DFT results

| crystal | space group | method | remark | highest zone-center phonon frequency [cm⁻¹] | experiment |
|---|---|---|---|---|---|
| WOCl3 | Immm | r2SCAN | without LO-TO splitting | 440 | - |
| NaIn(CO3)2 | C2/c | HSE06 | without LO-TO splitting | 1596 | - |
| SrHf(PO4)2 | C2/m | r2SCAN | without LO-TO splitting | 1209 | - |
| tungsten rhenium selenide WRe2Se4 | P-1 | r2SCAN | without LO-TO splitting | 290 | - |
| petedunnite (CaZnSi2O6) | - | r2SCAN+rVV10 | without LO-TO splitting | 1055 | - |
| AuRhS2 | C2/m | r2SCAN | without LO-TO splitting | 391 | - |
| K2LiBF6 | Fm-3m | r2SCAN | without LO-TO splitting | 594 | - |
| alpha-SrAl2O4 | - | r2SCAN | without LO-TO splitting | 898 | - |
| rubidium calcium tungsten oxide Rb2Ca2W3O12 | P212121 | r2SCAN | without LO-TO splitting | 971 | - |
| Li2Mg(CN2)2 | P-3m1 | HSE06 | without LO-TO splitting | 2290 | - |
| BaPb2F6 | I4/mmm | HSE06 | without LO-TO splitting | 329 | - |
| NaScS2 | R3m | r2SCAN+rVV10 | without LO-TO splitting | 357 | - |
| CsLi2AcF6 | Fm-3m | r2SCAN | without LO-TO splitting | 420 | - |
| LaO3H3 | C2/m | HSE06 | without LO-TO splitting | 3848 | LaO3H3 (hexagonal, P63/m): highest zone-centre phonon 3616 cm⁻¹ (powder, FT-IR) |
| Pb3Te2Se | P-3m1 | r2SCAN+rVV10 | without LO-TO splitting | 134 | - |
| cesium thallium telluride CsTlTe3 | Imm2 | r2SCAN+rVV10 | without LO-TO splitting | 137 | - |